Simulation summary

According to PET-OMAD-S (machine-learned potential), Sc2Te3 (scandium(III) telluride) (Fddd) has a volume per atom of 28.5 Å³ per atom. Measurements on Sc2Te3 (Fddd) find a volume of 29.41 Å³/atom (298 K, diffraction).